Computed values

Ge₂SSe (#31), Al at the Ge position (AlGe) (next to 3 S), 1/16 substitution
functional: r²SCAN
calculated widest gap in the density of states around EF: 0.808 eV
calculated highest occupied to lowest unoccupied eigenvalue gap: 0.000 eV
experimental value: undoped Ge2SSe (alloy, Pnma): band gap 1.38 eV (polarised absorption and photoreflectance)

CdZnO2 (P3m1), neutral O vacancy (next to 1 Cd and 3 Zn), 32-atom cell
functional: HSE03
calculated widest gap in the density of states around EF: 1.260 eV
calculated highest occupied to lowest unoccupied eigenvalue gap: 1.260 eV

matteuccite (NaH₃SO₅), N at the O position (NO) (site 5 of 5), doped with 5% nitrogen
functional: PW91
calculated widest gap in the density of states around EF: 3.612 eV
calculated highest occupied to lowest unoccupied eigenvalue gap: 1.907 eV

Mg₂SnSiN₄ (#82)
functional: r²SCAN
calculated widest gap in the density of states around EF: 2.634 eV
calculated highest occupied to lowest unoccupied eigenvalue gap: 2.634 eV

InAlPSb (#160), S at the Sb position (SSb), 1/7 substitution
functional: PBE+D3(BJ)
calculated widest gap in the density of states around EF: 0.624 eV
calculated highest occupied to lowest unoccupied eigenvalue gap: 0.000 eV

smithsonite (ZnCO3) (R-3c)
functional: r²SCAN
calculated widest gap in the density of states around EF: 4.339 eV
calculated highest occupied to lowest unoccupied eigenvalue gap: 4.339 eV

CdZnSi₂O₆ (#146), neutral Si interstitial (Siᵢ), 40-site supercell
functional: r²SCAN
calculated widest gap in the density of states around EF: 1.608 eV
calculated highest occupied to lowest unoccupied eigenvalue gap: 0.913 eV

delafossite AgAlO₂ (#166)
functional: B3LYP
calculated widest gap in the density of states around EF: 3.191 eV
calculated highest occupied to lowest unoccupied eigenvalue gap: 3.191 eV
experimental value: band gap 3.2 eV (3-layer polytype, powder, diffuse reflectance)

CsYO2 (P63/mmc), neutral O interstitial, 32-atom cell
functional: HSE06@PBE
calculated widest gap in the density of states around EF: 4.494 eV
calculated highest occupied to lowest unoccupied eigenvalue gap: 4.494 eV

NaLiTa2O4 (P-3m1), neutral Na-on-Li antisite, under -0.8% of biaxial strain in the (0001) plane, 32-atom cell
functional: r²SCAN
calculated widest gap in the density of states around EF: 1.995 eV
calculated highest occupied to lowest unoccupied eigenvalue gap: 1.995 eV

Cs₄Cl₃Br (#47), I at the Br position (IBr), 1/4 substitution
functional: PBE0@PBE
calculated widest gap in the density of states around EF: 6.335 eV
calculated highest occupied to lowest unoccupied eigenvalue gap: 6.335 eV

TiSi₂O₆ (#5), vanadium at the Ti position, 1/4 substitution
functional: PBE+U
remark: doubtful
calculated widest gap in the density of states around EF: 2.169 eV